When V4S5Se2Te (space group P3m1, No. 156) is calculated with LDA, the net magnetic moment μ is 0.2 Bohr magnetons per atom.

When Zn4SSe2Te (space group Pmm2) (at 2 GPa) is calculated with PBEsol, the average volume per atom is 22 Å^3/atom.

When PtNiLi4Se4 (space group Cm, No. 8) is calculated with SevenNet-l3i5 (machine-learned potential), the incompressibility is 37 GPa.

When NbAl2LiO6 (space group R3, No. 146) is calculated with MACE-MPA-0 (machine-learned potential), the isotropic shear modulus μ (Hill approximation) is 71.82 GPa, the Young's modulus (Voigt–Reuss–Hill average) is 183.8 GPa, the elastic constant C11 is 279.6 GPa, the elastic constant C12 is 124.5 GPa, the elastic constant C13 is 57.35 GPa and the elastic constant C33 is 232.2 GPa.

We ran PET-OMAD-S+D3(BJ) (machine-learned potential) on δ-GaSe (space group P63mc) (+1.2% uniaxial strain along [1-100]) and found that its average volume per atom is 23 Å^3/atom. In the lab, unstrained GaSe (P63mc) shows a volume of 24.41 Å³/atom (diffraction).

We ran r2SCAN+SOC on In5Cu (space group P4/mmm, No. 123) (remark: doubtful) and found that its density of states within about 0.2 eV of the Fermi energy is 0.437 states/eV per atom.

We ran PBEsol+DMFT on NiTl2Cl5 (space group I4mm, No. 107) and found that its largest paramagnetic-state d-shell local moment at long times is 1.023 Bohr magnetons and its max. d-shell μ_inst is 1.386 Bohr magnetons.

We ran r²SCAN on MoMg2S5 (space group Cmcm, No. 63) (at 15 GPa) and found that its reflectance (589 nm) is 46.93 %, its refractive index at a wavelength of 589 nm is 2.701, its extinction coefficient κ (λ = 589 nm) is 2.581, its refractive index at a wavelength of 193 nm is 2.220 and its extinction coefficient κ (λ = 193 nm) is 1.381.

We ran BEEF-vdW on Co4HfSc3 (space group Pmmm, No. 47) (ε_biax = -0.75% in the (001) plane) and found that its theoretical energy gap is 0.0 eV.

We ran r2SCAN+SOC on W2B (space group I4/mcm, No. 140) (at 9 GPa) and found that its density of states within about 0.2 eV of the Fermi energy is 0.510 states/eV per atom.

We ran HSE12 on Zn2BeTe2Se (space group Cm, No. 8) and found that its theoretical energy gap is 2.6 eV.

When Zn4Hg3CdSe8 (space group P3m1, No. 156) (ε_biax = -0.8% in the (10-10) plane) is calculated with PBEsol, the average volume per atom is 25 Å^3/atom.

When L12 Pt3Y (space group Pm-3m, No. 221) is calculated with r²SCAN, the density of states within about 0.2 eV of the Fermi energy is 0.703 states/eV per atom and the average Fermi velocity is 4.198 10⁵ m/s.

When CaS2 (space group Pna21, No. 33) is calculated with r²SCAN (remark: doubtful: it includes the strain energy of another functional's geometry), the ΔHf is -1.6 eV/atom.

We ran r²SCAN on monoclinic wolframite-type WCuO4 (space group P2/c, No. 13) (remark: not the ground state) and found that its a-axis length is 4.681 Å, its unit-cell parameter b is 5.512 Å, its unit-cell edge length c is 5.071 Å, its calculated density is 7.935 g/cm^3, its average nearest-neighbor distance ⟨dNN⟩ is 1.858 Å and its conventional unit cell angle β is 95.16 °. Experiment gives WCuO4 (P-1) a density of 7.5 g/cm³ (298 K).

We ran MACE-MPA-0 (machine-learned potential) on Nb2S5 (space group Pmma, No. 51) and found that its wavenumber of the lowest-lying optical phonon at the Brillouin zone centre (negative if imaginary) is -123.7 cm-1.

We ran PBEsol on Pd2AuMg (space group P42/mmc) and found that its density of states within about 0.4 eV of the Fermi energy is 0.301 states/eV per atom.

When HfCo2Ge2 (space group I4/mmm, No. 139) is calculated with SevenNet-l3i5 (machine-learned potential), the average volume per atom is 15 Å^3/atom.

When TaNb11 (space group Cmmm, No. 65) is calculated with HSE06, the density of states within about 0.4 eV of the Fermi energy is 1.187 states/eV per atom.

When ordered Sn0.5Ge0.2Si0.3 (space group Imm2, No. 44) is calculated with PBEsol, the density of states within about 0.2 eV of the Fermi energy is 0.122 states/eV per atom.

We ran PET-OMat-S (machine-learned potential) on Pt2FeCr (space group Pmmn, No. 59) and found that its average volume per atom is 13 Å^3/atom.

When Ni3ZrSi2 (space group C2/m, No. 12) is calculated with PET-OMat-S (machine-learned potential), the incompressibility is 172 GPa.

We ran PBEsol on Ag2Ta3 (space group I4/mmm, No. 139) (in the Ta3Cu2 lattice) and found that its theoretical energy gap is 0.0 eV.

We ran PBEsol on K4Na2SbBi (space group P-6m2, No. 187) and found that its elastic constant C33 is 27.28 GPa, its elastic constant C44 is 7.77 GPa, its Poisson's ratio from the Hill-averaged bulk and shear moduli is 0.231, its longitudinal wave speed cL in a polycrystal is 3.059 km/s, its speed of sound (shear waves, polycrystal) is 1.810 km/s and its Debye temperature (elastic) is 178.3 K.

When IrRuVSi3 (space group Pmm2, No. 25) is calculated with MACE-MPA-0 (machine-learned potential), the ΔHf is -0.4 eV/atom.

We ran PBEsol on NbTaK2O6 (space group Cm, No. 8) and found that its wavenumber of the lowest-lying optical phonon at the Brillouin zone centre (negative if imaginary) is 78.00 cm-1, its average ε∞ is 5.513 and its n∞ (orientational average) is 2.348. In the lab, KTa0.5Nb0.5O3 (alloy) shows a refractive index of 2.275 (film, at 488 nm).

We ran rMS-RPBEl on VHfS2Se2 (space group P-3m1, No. 164) and found that its density of states within about 0.2 eV of the Fermi energy is 0.285 states/eV per atom, its spin polarisation near the Fermi level is 83.07 % and its maximum site-projected spin moment is 1.419 Bohr magnetons.

We ran LAK on NbTaSc2N4O2 (space group Pm, No. 6) (remark: doubtful) and found that its electron band mass is 1.45 m0.

We ran r²SCAN on Pt3Mo (space group Pm-3m, No. 221) (ε_biax = +1.5% in the (001) plane) and found that its net magnetic moment μ is 0.5 Bohr magnetons per atom.

We ran SG4 on InZn2La4 (space group R-3m, No. 166) and found that its theoretical energy gap is 0.0 eV.

We ran HSE06 on InSbH6 (space group Fm-3m, No. 225) and found that its theoretical energy gap is 0.0 eV.

We ran PBEsol on TaPt2Pd (space group Pmmn) (-0.8% biaxial strain in the (001) plane) and found that its theoretical energy gap is 0.0 eV.